Calculations on intermetallic NbWAl6 in P4/mmm, no. 123 (at a pressure of 12 GPa) with PET-OMat-S (machine-learned potential) yield a lowest optical phonon frequency at Γ (imaginary shown as negative) of 129.8 cm-1.
Calculations on TlSbTe2 in R-3m with DFT-PBE yield a volume per atom of 34.8 Å^3/atom. As measured, it has a volume of 32.93 Å³/atom (diffraction).
With DFT-PBEsol, we obtain for C14 TaMn2 (-1.6% (0001) biaxial strain) a volume per atom of 12.5 Å^3/atom. When unstrained TaMn2 (P63/mmc) is measured, the volume is 13.26 Å³/atom (diffraction).
With DFT-PBEsol, we obtain for intermetallic Co5Pt2Cu in P3m1, no. 156 (+1% (0001) biaxial strain) a length of lattice vector a of 2.622 Å, a c-axis length of 16.32 Å, a D_calc of 12.79 g/cm3, an average distance from each atom to its closest neighbor of 2.497 Å, a shortest Co–neighbor distance in the first coordination shell of 2.396 Å and a longest Co bond length in the first coordination shell of 2.633 Å.
Calculations on intermetallic ZrTiPd2Sn2 in P-4m2, no. 115 with DFT-PBE yield a calculated band-gap energy of 0.46 eV.
With DFT-PBE, we obtain for YSc2In2N5 in I4mm a calculated band-gap energy of 0.65 eV.
Calculations on cubic perovskite CaHfO3 (at a pressure of 12 GPa) with GW (G₀W₀@LDA) yield a calculated Eg (direct) of 6.259 eV.
Calculations on HgGa2S4 in Aem2 with DFT-PBEsol yield an electron effective mass of 0.18 m_0.
With DFT (r2SCAN), we obtain for fluorite-type HgF2 an εs of 10.7.
Calculations on the magnesium indium sulfide MgIn2S4 in Fd-3m, no. 227 with PET-MAD-S 1.6 (machine-learned potential) yield a formation enthalpy of -1.07 eV per atom.
With DFT (LDA), we obtain for K4Cl3Br in Pmmm, no. 47 (-2.4% (010) biaxial strain) a volume per atom of 24.4 Å^3/atom.
Calculations on SnGe3 in R3m (+1% uniaxial strain along [0001]) with GFN1-xTB (tight binding) yield a ΔE vs. the undeformed cell of 0.755 meV/atom and an applied uniaxial stress (σ > 0 for tension) of 0.829 GPa.